Calculated properties

## AlGaIn2Se6 (space group C2/c), (110) surface plane, slab thickness = 8.7 Å
DFT (LDA) results
VBM depth below vacuum: 6.04 eV

## CaLi2I4 (space group C2/m), (110) surface plane, slab thickness = 13.0 Å
DFT (LDA) results
VBM depth below vacuum: 6.65 eV

## ZrHfO4 (space group I41/amd), (110) surface plane, slab thickness = 7.1 Å
HSE12s results
VBM depth below vacuum: 6.42 eV

## 2H-CuAlO2 (space group P63/mmc), (10-10) surface, 9.9 Å film
hybrid DFT (HSE06) results
VBM depth below vacuum: 5.50 eV

## Pb2CaO2Cl2 (space group C2/m), 2D form, 2L
rVV10 results
VBM depth below vacuum: 6.09 eV

## rutile (TiO2), (110) surface plane, slab thickness = 6.5 Å
SCAN results
VBM depth below vacuum: 7.87 eV
experimental value: ionisation energy 8.2 eV ((110) face)

## VNaF4 (space group P21/c), (001) surface plane, slab thickness = 7.3 Å
HISS results
VBM depth below vacuum: 7.54 eV

## Rb2MgZn2Se4 (space group C2/m), (010) surface, 6.0 Å film
DFT (r2SCAN) results
VBM depth below vacuum: 3.77 eV

## Bi2Se2Te, 2D form
r²SCAN-L results
remark: doubtful
VBM depth below vacuum: 5.59 eV

## Y2MgBaO5 (space group Immm), (100) surface plane, slab thickness = 5.6 Å
DFT (r2SCAN) results
VBM depth below vacuum: 3.91 eV

## RbTlZn2Sb2 (space group P-3m1), (11-20) surface, 9.0 Å film
DFT-PBEsol results
VBM depth below vacuum: 3.76 eV

## LaLuO3 (space group P3m1), (11-20) surface, 7.5 Å film
DFT (r2SCAN) results
VBM depth below vacuum: 4.30 eV